DFT results

When YNaAsBr (No. 160) ((0001) in-plane biaxial strain of -2%) is calculated with revPBE, the computed energy band gap is 1.85 eV.
When NbAs2 (Pa-3) is calculated with GGA-PBE (remark: doubtful: it includes the strain energy of another functional's geometry), the relative total energy (C2/m phase taken as zero) is 699.1 meV/atom.
When corundum-type Ga2O3 ((0001) in-plane biaxial strain of +3%) is calculated with r²SCAN, the computed energy band gap is 2.80 eV. In the lab, unstrained Ga2O3 (α, corundum, R-3c) shows a band gap of 5.1 eV.
We ran GGA-PBEsol on AlNaTe2 (No. 140) and found that its computed direct band gap is 1.240 eV.
We ran PBE+D3(BJ) on In4TeSe2S (No. 160) ((0001) in-plane biaxial strain of -0.75%) and found that its strain perpendicular to the (0001) plane is 0.581 %.
When ZrTe2O8 (P-3m1) is calculated with PBE+D3(BJ), the heat of formation is -1.43 eV per atom.
When SnHf2GeO8 (No. 3) is calculated with PET-OMat-S (machine-learned potential), the lowest optical phonon frequency at Γ (imaginary shown as negative) is 99.73 cm^-1.
When Cr2K3O2F7 (No. 15) is calculated with PBE+U, the heat of formation is -2.71 eV per atom.
When LaNd (No. 166) is calculated with GGA-PBEsol, the density of electronic states g(E) within roughly 0.2 eV on either side of the Fermi level is 7.862 states/eV per atom, the mean Fermi velocity ⟨vF⟩ is 0.695 10⁵ m/s, the spin polarization P close to the Fermi level is 82.69 % and the largest single-site spin moment (m_max) is 3.518 μB.
When FeRuBi2O6 (No. 12) (external pressure of 3 GPa) is calculated with r²SCAN, the longest Fe–neighbour distance in the first coordination sphere is 1.992 Å and the volumetric strain is -2.131 %.
When C15 V2Zr ((001) in-plane biaxial strain of -2.4%) is calculated with r²SCAN, the density of electronic states g(E) within roughly 0.2 eV on either side of the Fermi level is 1.957 states/eV per atom, the elastic strain energy is 1.353 meV/atom and the average of the two in-plane principal stresses (tension taken as positive) is -1.172 GPa.
When Sn2Ag3Co3 (No. 25) is calculated with MACE-MPA-0 (machine-learned potential) (remark: without LO-TO splitting), the top zone-centre optical mode is 196 cm^-1.
We ran WC on Na3SbAs2Cl2 (No. 42) (external pressure of 4.5 GPa) (remark: doubtful) and found that its density of electronic states g(E) within roughly 0.2 eV on either side of the Fermi level is 0.341 states/eV per atom.
We ran PET-OMAD-S (machine-learned potential) on VMoC2 (P4/mmm) (+1.5% biaxial strain in the (110) plane) and found that its elastic strain energy is 8.713 meV/atom and its average of the two in-plane principal stresses (tension taken as positive) is 9.429 GPa.
We ran PET-OMat-S+D3(BJ) (machine-learned potential) on rock-salt BaTe and found that its GH is 17.01 GPa, its isotropic Young's modulus in the Voigt–Reuss–Hill (VRH) scheme is 43.07 GPa, its elastic tensor component C11 is 76.96 GPa, its elastic tensor component C12 is 7.57 GPa, its elastic tensor component C44 is 10.09 GPa and its Voigt-Reuss-Hill Poisson ratio ν_VRH is 0.266.
When WVHfN3 (No. 156) (external pressure of 4.5 GPa) is calculated with LDA (remark: doubtful: the cell's symmetry or starting geometry may have kept it from a lower structure), the density of electronic states g(E) within roughly 0.2 eV on either side of the Fermi level is 0.529 states/eV per atom.
When W2Ti (No. 65) ((001) in-plane biaxial strain of +0.75%) is calculated with GGA-PBE, the cell length a is 3.197 Å, the lattice constant b is 13.57 Å, the cell length c is 4.484 Å, the calculated density is 14.19 g cm⁻³, the average nearest-neighbor distance is 2.723 Å and the shortest Ti nearest-neighbour distance is 2.723 Å.
We ran GGA-PBEsol on Al2Ru (No. 139) ((001) in-plane biaxial strain of +1%) and found that its strain perpendicular to the (001) plane is -0.771 %.
When CoTe (No. 63) is calculated with WC, the computed energy band gap is 0.00 eV.
We ran MACE-MPA-0 (machine-learned potential) on SnGaPbH (No. 156) and found that its lowest optical phonon frequency at Γ (imaginary shown as negative) is -45.07 cm^-1.
We ran r²SCAN on rock-salt ScN and found that its GH is 168.6 GPa, its isotropic Young's modulus in the Voigt–Reuss–Hill (VRH) scheme is 400.8 GPa, its elastic tensor component C11 is 421.8 GPa, its elastic tensor component C12 is 110.8 GPa and its elastic tensor component C44 is 177.9 GPa.
When ZnCdGeO4 (No. 51) (in the CdZnSnO4 lattice) is calculated with HSEsol, the computed energy band gap is 1.63 eV.
When ZnMgO2 (No. 156) ((0001) in-plane biaxial strain of -2%) is calculated with GGA-PBE, the static dielectric constant is 7.5.
When CdCsIBr2 (No. 123) is calculated with PET-OMAD-S (machine-learned potential), the mean atomic volume is 35.6 Å³/atom.
When Al8Y3La (No. 12) is calculated with PET-OMat-S (machine-learned potential), the mean atomic volume is 20.9 Å³/atom.
We ran GGA-PBEsol on LiC (No. 71) ((001) in-plane biaxial strain of -2.4%) and found that its cell length a is 3.487 Å, its lattice constant b is 4.692 Å, its cell length c is 5.356 Å, its calculated density is 1.436 g cm⁻³, its average nearest-neighbor distance is 1.699 Å and its shortest C nearest-neighbour distance is 1.256 Å. Experimentally, LiC (Immm) has a = 3.652, b = 4.831, c = 5.434 Å (diffraction, on the paper's own axes). Experimentally, unstrained LiC (orthorhombic, Immm) has a density of 1.3 g/cm³.
We ran PBE+D3(BJ) on BiSb3SeTe5 (No. 8) ((100) in-plane biaxial strain of -2.4%) and found that its mean atomic volume is 30.4 Å³/atom.
We ran PET-OMAD-S+D3(BJ) (machine-learned potential) on Zn3Mg2SeTe4 (No. 160) and found that its GH is 17.11 GPa, its isotropic Young's modulus in the Voigt–Reuss–Hill (VRH) scheme is 45.89 GPa, its Voigt-Reuss-Hill Poisson ratio ν_VRH is 0.341, its vL (polycrystal) is 3.770 km s⁻¹, its S-wave velocity of the polycrystalline material is 1.850 km s⁻¹ and its θD from elastic constants is 204.4 K.
We ran PBE+U on ZnNiK2F6 (No. 123) and found that its net spin moment is 0.00 μB per atom.
We ran GFN1-xTB (tight binding) on SiGe (No. 164) ((0001) in-plane biaxial strain of +2.4%) and found that its mean atomic volume is 23.9 Å³/atom.
We ran GGA-PBE on GaBP2 (No. 115) and found that its cell length a is 3.509 Å, its cell length c is 10.33 Å, its calculated density is 3.720 g cm⁻³ and its average nearest-neighbor distance is 2.149 Å.
We ran PBEsol+U on MoMgO4 (No. 63) and found that its computed energy band gap is 3.79 eV. When MoMgO4 (C2/m) is measured, the band gap is 4.97 eV (single crystal, optical absorption edge).